Calculated properties

orthorhombic Hg2InKSe4 in I222, #23
functional: HSE06
calculated smallest direct gap: 2.388 eV

trigonal Ga2N2NbSn3 in P3m1, #156
functional: r²SCAN
formation energy per atom: 0.1 eV/atom

α-elemental boron in R-3m, #166
functional: r²SCAN
mean atomic volume: 7 Å³ per atom
observed: volume 7.32 Å³/atom (diffraction)

HfTiS4 in P-3m1
functional: SCAN+rVV10
mean atomic volume: 21 Å³ per atom

hexagonal Ga3LaZn2 in P6/mmm, #191
functional: LAK
mean atomic volume: 20 Å³ per atom

Ga4AlN5 in I-4
functional: DSH+SOC
calculated energy gap: 4.0 eV
observed: Al0.2Ga0.8N (alloy, P63mc): optical gap 3.88 eV (film, n-type, on sapphire, from transmission cut-off near 320 nm, nominal composition, optical transmission)

orthorhombic SnTi2 in Cmmm, #65
functional: r²SCAN
calculated density: 6.481 g cm⁻³
mean nearest-neighbour distance: 2.852 Å
lattice parameter a: 4.237 Å
unit-cell edge length b: 13.47 Å
c lattice constant: 3.851 Å
average of the 12 shortest interatomic distances from the Ti site: 2.965 Å

tetragonal LaP2Zn2 in I4/mmm, #139
functional: PET-OMat-S (machine-learned potential)
lowest optical phonon frequency at Γ (imaginary shown as negative): 87.29 cm⁻¹

tetragonal Ag2CuHf8Ni in I4/mmm, #139
functional: r²SCAN
DOS within ~0.4 eV of EF: 0.566 states/eV per atom
highest zone-center phonon frequency of the computed cell: 166.9 cm⁻¹

Be4Te3S in Pm
functional: r2SCAN+D3(BJ)
formation energy per atom: -0.5 eV/atom

trigonal H2O6P2Zr in P-3m1, #164
functional: HSE06+D3
remark: doubtful: two programs disagree under rVV10
c lattice constant: 5.517 Å
observed: a = 5.418, c = 5.579 Å (diffraction)

cubic GaPdPtTi in F-43m, #216, on the lattice of TiPdNiGa
functional: HSE12s
calculated energy gap: 0.0 eV

rhombohedral LiNbO6Te in R3, #146
functional: PET-OMat-S (machine-learned potential)
bulk modulus B0: 112 GPa

cubic PdSbV6 in Pm-3, #200
functional: r²SCAN
calculated density: 7.733 g cm⁻³
mean nearest-neighbour distance: 2.456 Å
lattice parameter a: 4.858 Å
average of the 14 shortest interatomic distances from the V site: 2.823 Å

orthorhombic Al2BaSe4 in Cccm, #66
functional: r²SCAN
mean atomic volume: 29 Å³ per atom

rhombohedral Ga4InP4Sb in R3m, #160, +2.25% shear strain between [11-20] and [1-100]
functional: PET-MAD-S 1.6 (machine-learned potential)
remark: without LO-TO splitting
maximum zone-center phonon frequency (no LO-TO splitting): 381 cm⁻¹